According to WC, BaMo2O4 (space group Imma, no. 74) (remark: doubtful: it includes the strain energy of another functional's geometry) has a formation energy of -1.9 eV/atom.
At the EV93 level, ordered TiPtGe0.5Si0.5 (space group R3m, no. 160) shows an electron effective mass of 0.56 m_e.
At the EAM (force field) level, TiTa2Mo6 (space group P-31m, no. 162) shows an elastic constant C44 of 90.60 GPa, a Poisson's ratio (Hill average) of 0.309, a longitudinal speed of sound in a polycrystal of 5.628 km/s, a transverse speed of sound in a polycrystal of 2.958 km/s and an elastic Debye temperature of 388.5 K.
At the PBEsol level, KLi2PS4 (space group I-42m, no. 121) shows an elastic Debye temperature of 342.7 K.
At the mBEEF level, W3Rh2Pt (space group P3m1) shows a volume of 15 Å³/atom.
At the BEEF-vdW level, HfTi3CN3 (space group Pm-3m, no. 221) shows a computed band gap of 0.0 eV.
At the r²SCAN level, HfTiMoPt (space group P4mm, no. 99) shows a lattice constant a of 3.258 Å, a lattice constant c of 6.348 Å, a density of 12.75 g/cm³ and a mean distance to the nearest neighbour of 2.766 Å.
At the AM05 level, Ti3AgN (space group P63/mmc, no. 194) (remark: doubtful: it includes the strain energy of another functional's geometry) shows a formation energy of -0.8 eV/atom.
According to r²SCAN, Ti4ZnCoN2 (space group Amm2, no. 38) has a density of states within about 0.4 eV of the Fermi level of 0.590 states/eV per atom and a highest zone-centre vibration of the computed cell of 612.4 cm⁻¹.
At the PBEsol level, TiSi3C4 (space group Cm, no. 8) shows an electron effective mass of 0.57 m_e.
At the r²SCAN+SOC level, ordered Cd0.5Hg0.5Te (space group Pmn21, no. 31) (under 1 GPa) (remark: doubtful: the gap is so narrow that the bands may be crossed or inverted) shows a computed smallest direct gap of 0.108 eV.
According to SevenNet-l3i5 (machine-learned potential), TaNb2Rh3 (space group P4/mmm, no. 123) has a formation energy of -0.4 eV/atom.
At the HSE06 level, CaNi4O8 (space group R-3m) (+1.5% biaxial strain in the (0001) plane) shows a computed band gap of 1.5 eV.
At the PET-OMat-S (machine-learned potential) level, ordered Cd0.6Zn0.4Se0.4Te0.6 (space group Imm2, no. 44) shows a shear modulus (Hill average) of 16.81 GPa, a Young's modulus (Hill average) of 44.36 GPa, a Poisson's ratio (Hill average) of 0.320, a longitudinal speed of sound in a polycrystal of 3.418 km/s, a transverse speed of sound in a polycrystal of 1.760 km/s and an elastic Debye temperature of 187.0 K.
According to QSGW, La2SSeH2 (space group P-3m1) has a computed smallest direct gap of 3.508 eV.
According to LDA, NaAgO2 (space group C2/c, no. 15) (remark: without LO-TO splitting) has a highest zone-center phonon of 589 cm-1.
At the r²SCAN level, As4Te3 (space group R-3m) (remark: without LO-TO splitting) shows a highest zone-center phonon of 238 cm-1.
At the r²SCAN level, Ba3Ti2S7 (space group I4/mmm) (at 0.5 GPa) shows a lowest optical phonon at the zone centre (negative if imaginary) of -104.2 cm⁻¹.
According to PBEsol, LaY5Mo2O12 (space group P1) has a magnetic moment of 0.3 μB/atom.
According to MACE-MPA-0+D3(BJ) (machine-learned potential), ScZrTaO6 (space group P42nm, no. 102) (ε_biax = +1.2% in the (001) plane) has a lowest optical phonon at the zone centre (negative if imaginary) of 56.43 cm⁻¹.
At the r²SCAN+SOC level, Pb2CdSSe2 (space group Imm2, no. 44) shows a computed smallest direct gap of 0.889 eV.
According to HISS+SOC, Ti3C2Ge (space group P63/mmc) (+1.6% biaxial strain in the (0001) plane) has a density of states within about 0.4 eV of the Fermi level of 0.259 states/eV per atom.
According to HSE06, InAl2NAs2 (space group Imm2, no. 44) ((100) biaxial strain, ε_∥ = -2.25%, ε_⊥ = 0) has a computed smallest direct gap of 1.121 eV, an energy relative to the unstrained cell of 14.71 meV/atom and a mean in-plane stress, positive in tension of -5.571 GPa.
According to LDA, Ca3BN3 (space group P4/mmm, no. 123) has a formation energy of -1.4 eV/atom.
According to PBEsol, Mo2B3 (space group Imm2) has a density of states within about 0.2 eV of the Fermi level of 0.326 states/eV per atom, a shear modulus (Hill average) of 218.1 GPa, a Young's modulus (Hill average) of 531.5 GPa, a Drude plasma energy (mean over directions) of 5.047 eV, a resistivity times mean free path, ρλ (mean over directions) of 10.83 10⁻¹⁶ Ω m² and a Poisson's ratio (Hill average) of 0.219.
At the PBEsol level, Ba4CuAuO4Cl2 (space group C2/m, no. 12) shows a shear modulus (Hill average) of 14.87 GPa, a Young's modulus (Hill average) of 40.40 GPa, a highest zone-centre vibration of the computed cell of 629.7 cm⁻¹, an energy of mixing from Ba2AuO2Cl and Ba2CuO2Cl in the R-3m structure of 0.499 meV/atom, a Poisson's ratio (Hill average) of 0.358 and a longitudinal speed of sound in a polycrystal of 3.562 km/s.
According to evGW@r²SCAN, Ba3Sc2Cu2O5S2 (space group I4/mmm, no. 139) (-0.75% [001] uniaxial strain) has a computed band gap of 3.2 eV. As measured, unstrained Ba3Sc2Cu2O5S2 (I4/mmm) has a band gap of 3.24 eV (powder, diffuse reflectance).
According to r²SCAN+SOC, RbMoF6 (space group R-3) has a computed band gap of 0.4 eV.
At the r²SCAN level, TaSi2C3 (space group P3m1) (+1% uniaxial strain along [0001]) shows a volume of 12 Å³/atom.
At the r²SCAN level, Zr6Ti4MgAg (space group I4/mmm, no. 139) (remark: without LO-TO splitting) shows a highest zone-center phonon of 268 cm-1.
At the Stillinger-Weber (force field) level, CdHg5S4Te2 (space group P3m1, no. 156) (+1% [11-20] uniaxial strain) (remark: without LO-TO splitting) shows a highest zone-center phonon of 355 cm-1.
At the r²SCAN+D3(BJ) level, Sr2H4SeS3 (space group Cm, no. 8) (-3% [001] uniaxial strain) shows a computed smallest direct gap of 3.812 eV.